| formula | space group | system | theory | remark | result | measured |
|---|---|---|---|---|---|---|
| LiAgIn₂Se₄ | I4̄ | +2% biaxial strain in the (100) plane, other dimensions held | PBEsol | - | CBM effective mass 0.10 m0 | - |
| Hf₂Ag₂ZnF₁₄ | C2/m | - | B1WC | - | theoretical direct band gap 1.601 eV | - |
| Li2O | Pnma | +3% biaxial strain in the (100) plane, other dimensions held | GLLB-SC | - | CBM effective mass 0.79 m0 | - |
| LaYRu₂CSi₂ | Cm | - | HSE06 | - | formation enthalpy -0.86 eV/atom | - |
| 2H-CuAlO₂ | - | +0.8% uniaxial strain along [11-20] | rigid-ion Morse (force field) | - | volume per atom 9.9 A^3/atom | unstrained CuAlO2 (P63/mmc): volume = 9.99 Å³/atom (diffraction) |
| ScLiIn₂ | P4/mmm | - | r2SCAN | - | volume per atom 21.1 A^3/atom | - |
| LiO₂Br | P4₂/ncm | +2.4% biaxial strain in the (001) plane | DD-RSH-CAM | - | theoretical direct band gap 5.160 eV | - |
| Cr7Sn | I4/mmm | - | PBEsol | doubtful | formation enthalpy 0.15 eV/atom | - |
| C₁₄H₄Te₁₂ | P1̄ | - | HSEsol | - | theoretical energy gap 0.84 eV | - |
| GaSCl | R3m | - | rev-vdW-DF2 | - | volume per atom 23.4 A^3/atom | - |
| RbKCdTe | F4̄3m | - | optB88-vdW | without LO-TO splitting | highest-frequency Γ mode without LO–TO splitting 110 cm^-1 | - |
| CsAgF₃ | I4/mcm | - | PBEsol | - | volume per atom 17.1 A^3/atom | volume = 17.94 Å³/atom (diffraction) |